1. tetragonal SrPt4Ga2(001) slab [P4_2/mnm], 6.0 Å thick layer: r2SCAN density of states within about 0.2 eV of the Fermi level 0.511 states/eV per atom
2. tetragonal Sr3Co2O4Cl2 [I4/mmm]: LDA (remark: doubtful: it includes the strain energy of another functional's geometry) formation energy -2.37 eV/atom
3. monoclinic Mg2ZnN2(100) slab [C2/m], 13.9 Å thick layer: HISS ionization energy 5.11 eV
4. hexagonal Sc3ZnAl3Si2 [P-62m]: HSE06 density of states within about 0.2 eV of the Fermi level 0.364 states/eV per atom
5. tetragonal YPtAu2 [I4/mmm]: SevenNet-0 (machine-learned potential) volume 19.1 Å³/atom
6. triclinic Zr2Pd3Te10 [P-1], neutral V_{Te} defect (site 1 of 5), 30-atom supercell, elemental reference states: MACE-MPA-0 (machine-learned potential) (remark: doubtful: it includes the strain energy of another functional's geometry) formation energy 1.33 eV
7. Sc6ZnIn [P4/mmm], Cd substituting for Zn, 1 in 4: r2SCAN lattice constant a 4.479 Å, lattice constant c 8.922 Å, mean distance from the doped site to its 12 nearest neighbours 3.167 Å, change in volume per atom 1.040 %
8. tetragonal Ti6RhCu(100) slab [I4/mmm], 8.5 Å thick layer: PBEsol work function 4.12 eV
9. Hf6CuGa2 [P-62m], Ge substituting for Ga, 1 in 6: r2SCAN+SOC density of states within about 0.4 eV of the Fermi level 0.819 states/eV per atom
10. triclinic InGaAsSb [P1], neutral As_{In} defect (site 2 of 2), 32-atom supercell, elemental reference states: GAM (remark: doubtful: it includes the strain energy of another functional's geometry) formation energy 0.81 eV
11. CsCl-type TmAu [Pm-3m]: SevenNet-0 (machine-learned potential) volume 22.5 Å³/atom; vs experiment: volume 21.80 Å³/atom (diffraction)
12. Co5Cu [P-6m2], (11-20) surface, 7.4 Å film: HISS (remark: doubtful: it includes the strain energy of another functional's geometry) surface energy 1.04 J/m2
13. HfNb4N5 [I4/m]: PBEsol density of states within about 0.2 eV of the Fermi level 0.311 states/eV per atom, shear modulus (Hill average) 145.4 GPa, Young's modulus (Hill average) 377.5 GPa, elastic constant C11 557.2 GPa, elastic constant C12 197.1 GPa, elastic constant C13 134.4 GPa
14. orthorhombic ZrCuGa(010) slab [Pnma], 6.2 Å thick layer: HSE06 calculated band gap 0.00 eV
15. hexagonal Ca2PdAl3(10-10) slab [P6_3/mmc], 14.5 Å thick layer: r2SCAN+SOC work function 2.93 eV
16. chromium diphosphide, (100) film, ca. 7 Å thick: r2SCAN work function 4.71 eV